BaRh2Zn (R-3m) by PBEsol+DMFT -> computed band gap 0.00 eV
Cu4SrBa (P6/mmm) by HSE12 -> computed band gap 0.00 eV
CoCrLa2O6 (R-3) by PBEsol+U -> computed band gap 0.52 eV
InRhPtMg (F-43m) by hybrid DFT (HSE06) -> computed band gap 0.00 eV
ZnAgCa2 (P4/mmm) by HSEsol -> computed band gap 0.00 eV
Co2CaSiGe (Fmm2) by DFT (LDA) -> computed band gap 0.00 eV
NiRh2MgC (P4/mmm) by hybrid DFT (HSE06) -> computed band gap 0.00 eV
BaFr2Cl4 (I4/mmm) by hybrid DFT (HSE06) -> computed band gap 5.62 eV
ZnLaSi (P4/nmm) by hybrid DFT (HSE06) -> computed band gap 0.00 eV
Zn3Hg2MgS6 (P3m1), at 0.5 GPa by evGW0@r²SCAN -> computed band gap 1.96 eV
Al3Ga2N5 (R3m) by GW (G0W0 from r²SCAN) -> computed band gap 4.39 eV; vs expt.: Al3Ga2N5 (alloy, P63mc): band gap 5.0 eV (film, 10 K, band-edge photoluminescence peak)
TlMoOCl4 (C2), +1.5% biaxial strain in the (100) plane, other dimensions held by DFT (r2SCAN) -> computed band gap 0.94 eV
KCsH2I4 (I422), at 1 GPa by DD-RSH-CAM -> computed band gap 5.89 eV
HfSeTe (C2/m) by r²SCAN+rVV10 (remark: doubtful: the gap is so narrow that the bands may be crossed or inverted) -> computed band gap 0.07 eV
ZnC2N2S2 (C2/m) by GW (G0W0 from r²SCAN) -> computed band gap 5.55 eV
Ag4Nb (I4/m), -2% biaxial strain in the (001) plane by WC -> computed band gap 0.00 eV